DFT results

At the PBE level, rhombohedral MgSiN2 [R-3m] shows a minimum optical phonon frequency ω_min at the Γ point (imaginary modes negative) of 272.6 cm-1. At the PBE level, hexagonal Li6CS [P-6m2] shows an E_form of -0.30 eV per atom. According to r2SCAN, orthorhombic BaCr2Ta2O9 [Cmc21] has a net spin moment of 0.43 Bohr magnetons per atom. According to PBE, LuAuPF [R3m] has a density of 10.21 g/cm³, an average nearest-neighbor distance ⟨dNN⟩ of 2.397 Å, a lattice constant a of 4.094 Å, a lattice parameter c of 14.18 Å and an average Au-site bond length (4 nearest neighbors) of 2.473 Å. At the PBE level, triclinic Zr2N2O [P1] (-4.5% [001] uniaxial strain) shows an E_strained − E_unstrained of 16.48 meV per atom and a longitudinal stress in uniaxial tension (+) or compression (−) of -8.690 GPa. According to EAM (force field), tetragonal Fe2CoNi [P4/mmm] (under +1.5% shear between [001] and [100]) (remark: doubtful: it relaxed to a cell whose proportions differ from the given one's by over 8%) has an E_strained − E_unstrained of 0.938 meV per atom and a tangential stress of 1.745 GPa. At the PBE level, tetragonal Ga2Te5 [I4/m] shows a V/N of 33.3 Å^3/atom. According to HSE06@PBE, CaSrHf2O6 [P4/mmm] has a calculated min. direct gap of 5.916 eV. At the PBE level, beta-Ga2Se3 [Cc] shows a V/N of 26.2 Å^3/atom. As measured, Ga2Se3 (Cc) has a volume of 24.56 Å³/atom (diffraction). According to PBE, cubic VCoSi [F-43m] has a direction-averaged hole mass mh (harmonic mean) of 0.712 m₀. At the HSE06 level, t-ZrO2 shows a calculated min. direct gap of 5.847 eV. Experiment gives ZrO2 (tetragonal, P42/nmc) a smallest direct gap of 5.87 eV (film, nanostructure, 5 nm layers in Al2O3 nanolaminate, Al2O3 absorption subtracted, optical transmission and reflection). At the HSE06@PBE level, tetragonal BaZrO2Se [P4/mmm] (pressure: 10 GPa) shows a calculated Eg of 2.71 eV. At the RPBE level, orthorhombic ordered NbAs0.5P0.5 [Imm2] (remark: doubtful) shows a N(E) within ~0.2 eV of EF of 0.171 states/eV per atom. At the PBE level, perovskite BaZrS3 [Pnma] (-4.5% biaxial strain in the (010) plane) shows an E_strained − E_unstrained of 38.00 meV per atom and an average in-plane normal stress (+ tensile, − compressive) of -4.580 GPa. According to r2SCAN, cubic ThB6 [Pm-3m] has a minimum optical phonon frequency ω_min at the Γ point (imaginary modes negative) of 180.4 cm-1. According to HSE06@PBE, tetragonal BaPbHf2O6 [P4/mmm] has a calculated min. direct gap of 4.983 eV. According to PBEsol, rhombohedral KTiSe2 [R3m] has a net spin moment of 0.21 Bohr magnetons per atom. According to PBE+D3(BJ), trigonal GaScO3 [P3m1] (constrained to the AlScO3 lattice) has an average nearest-neighbor distance ⟨dNN⟩ of 1.908 Å and an average Ga-site bond length (4 nearest neighbors) of 1.861 Å. According to PBEsol, trigonal TiMoN2 [P-3m1] (pressure: 10 GPa) (remark: doubtful) has an average Fermi velocity of 3.620 10⁵ m/s. According to PBEsol, tetragonal BaZrO3 [I4/mcm] (-1% [001] uniaxial strain) has a lattice constant a of 5.926 Å, a lattice parameter c of 8.297 Å, a density of 6.305 g/cm³, an average nearest-neighbor distance ⟨dNN⟩ of 2.243 Å and an avg. transverse strain εT of 0.254 %. In the lab, unstrained BaZrO3 (perovskite type, Pm-3m) shows a density of 6.232 g/cm³ (X-ray cell volume). At the PBEsol level, tetragonal Ca2TiGeO6 [P4/mmm] shows an E_form of -2.78 eV per atom. According to PBE+D3(BJ), hexagonal ordered AlSe0.5S0.5 [P-6m2] (constrained to the Ga2SeS lattice) (remark: without LO-TO splitting) has a top zone-centre optical mode of 478 cm-1. According to PBE, rhombohedral ordered SnS0.5Se0.5 [R-3m] has a density of 5.481 g/cm³, an average nearest-neighbor distance ⟨dNN⟩ of 2.958 Å, a lattice constant a of 4.212 Å, a lattice parameter c of 20.61 Å and an average Sn-site bond length (6 nearest neighbors) of 2.978 Å. At the r2SCAN level, tetragonal CuPt [P4/mmm] (pressure: 6 GPa) (remark: doubtful) shows a N(E) within ~0.2 eV of EF of 0.807 states/eV per atom.